Simulation summary

Formula, Symmetry, System, Theory, Remark, Calculated E_g (direct) [eV], observed
SrBa2Si6N2O12, P3, at a pressure of 6 GPa, GGA-PBE, -, 5.263, -
ordered Sn0.5Ge0.5S0.25Se0.75, Pm, biaxially strained by +1.5% in the (001) plane, HSE06@PBE, -, 1.683, -
Si2GeO6, C2, -2% biaxial strain in the (001) plane, HSE06 hybrid DFT, -, 6.688, -
ordered AlP0.5As0.5, R3m, +3% axial strain in the [0001] direction, GW (G0W0 from PBE), -, 2.831, -
Ga3In3P5As, P3m1, [1-100]–[0001] shear strain: +1.5%, PBE0@PBE, -, 1.409, -
ScAgF4, P4/mmm, at a pressure of 4 GPa, r2SCANh, -, 3.973, -
SnTiSrBaO6, Pmmm, at a pressure of 7.5 GPa, r2SCAN0, -, 5.671, -
Ge3N4, I-43d, -, HSE06@PBE, -, 3.210, -
SiCO4, P4/nbm, -, r2SCAN+rVV10, -, 1.875, -
AlTlSe2, I4/mcm, -, HSE06 hybrid DFT, -, 0.813, -
cinnabar-type HgSe, P3221, -, PBE0@PBE, -, 1.730, HgSe (F-43m): band gap = 0.0 eV (zero-gap material)
hexagonal CdTe, -, "-3% (0001) biaxial strain, out-of-plane dimension fixed", GGA-PBEsol, -, 0.801, "CdTe (P63mc): band gap = 1.47 eV (film, UV-Vis absorption)"
ordered CsInBr1.5Cl1.5, Fmm2, -, DFT-LDA, -, 1.273, -
ordered Sn0.5Ge0.5S, Pmn21, [001]–[010] shear strain: +4.5%, GW (G0W0 from PBE), -, 1.429, -
Ga3PAs2, Pmm2, -, PBEsol+D3(BJ), -, 0.885, -
ordered InSe0.75S0.25, P3m1, "+2% (0001) biaxial strain, out-of-plane dimension fixed", DFT-LDA, doubtful: the gap is so narrow that the bands may be crossed or inverted, 0.088, -
ordered Zr0.5Hf0.5O2, P21212, -, r2SCAN meta-GGA, -, 4.932, -
GaAlBN3, P3m1, -, AM05, -, 3.119, -
MgSrBr4, R-3m, -, HSE06@PBE, -, 4.257, -
KI, Pm-3m, -, GW (G0W0 from PBE), -, 5.681, "KI (rocksalt, Fm-3m): band gap = 6.0 eV"
ordered Ga0.5In0.5N, P3m1, -, HSE06@PBE, -, 1.229, "Ga0.5In0.5N (alloy, wurtzite, P63mc): band gap = 1.75 eV (film, 295 K, optical absorption)"
ordered Zr0.5Ti0.5S3, -, "two-dimensional crystal, biaxial strain ε_∥ = +3%", HSE06 hybrid DFT, -, 1.642, -
ordered Ge0.5Si0.5O2, Cmmm, at a pressure of 6 GPa, GW (G0W0 from PBE), -, 6.054, -
Zn2MgS2Se, P3m1, biaxially strained by -3% in the (0001) plane, LAK, -, 2.610, -